DFT results

PBEsol+D3(BJ)-ATM predicts that zinc mercury telluride (Zn₃HgTe₄) (space group P4̄3m, cubic) has a bulk elastic modulus of 53 GPa.

PBEsol gives the (110) surface of SbVSe4 (space group Imma) (5.2 Å film) a mean nearest-neighbour distance of 2.391 Å, a slab thickness d between the centres of the outermost atoms of 3.123 Å and a smallest interatomic separation of 2.309 Å.

PBEsol predicts that GaBSb2 (space group R3m) has a unit-cell parameter a of 3.990 Å, a cell length c of 19.95 Å, a ρ_calc of 5.870 g/cm³, a mean nearest-neighbour distance of 2.372 Å and a smallest interatomic separation of 2.272 Å.

PBEsol predicts that the neutral point defect Vac_Se (next to 3 Pt) in titanium platinum selenide (TiPtSe₄) (space group P3̄m1, trigonal) (supercell size: 24 atoms) has a D(E) averaged from about 0.4 eV below to about 0.4 eV above EF of 0.384 states/eV per atom.

PBEsol gives the neutral point defect Zn_Si in chalcopyrite ZnSiAs₂ (32-atom supercell, -1% in-plane biaxial strain, (001)-oriented in the ordered crystal's frame) an average outward displacement of the defect's nearest neighbors of 0.048 Å and a largest displacement magnitude among host-lattice atoms of 0.103 Å.

r2SCAN gives the (112̄0) surface plane of CuPt-ordered Ga₂AsSb (space group R3m, rhombohedral) (8.3 Å thick film) a calculated E_gap of 1.01 eV. Experiment gives bulk GaAs0.5Sb0.5 (alloy, F-43m) a band gap of 0.81 eV.

PBEsol predicts that the (010) surface plane of Hf₂ZrCN₂ (space group Imm2, orthorhombic) (6.8 Å thick film) has a γ_surf of 1.75 J m-2.

PET-OMat-S (machine-learned potential) predicts that the (112̄0) surface plane of hafnium niobium nitride (HfNbN₂) (space group P6̄m2, hexagonal) (4.6 Å thick film) has a γ_surf of 2.10 J m-2.

MS2 predicts that a neutral Mg vacancy (site 1 of 2) in Mg2CdHgTe4 (space group Pm) (32-atom cell, from the pure elements) (remark: doubtful: it includes the strain energy of another functional's geometry) has a ΔEf of 3.93 eV.

PBEsol gives the neutral point defect Vac_Ti in Ti₂CN (space group R3̄m, rhombohedral) (supercell size: 28 atoms) an average outward displacement of the defect's nearest neighbors of 0.073 Å and a largest displacement magnitude among host-lattice atoms of 0.094 Å.

r2SCAN gives the neutral point defect Va_V (site 2 of 2) in W₂V₂S₅Te₃ (space group Cm, monoclinic) (24-atom cell, chemical potentials of the pure elements) (remark: doubtful: it includes the strain energy of another functional's geometry) a ΔEf of 4.12 eV.

PBEsol gives HfSiO4 (space group P63mc) a cell volume per atom of 23.4 Å³ per atom. Experiment gives HfSiO4 (I41/amd) a volume of 10.73 Å³/atom (diffraction).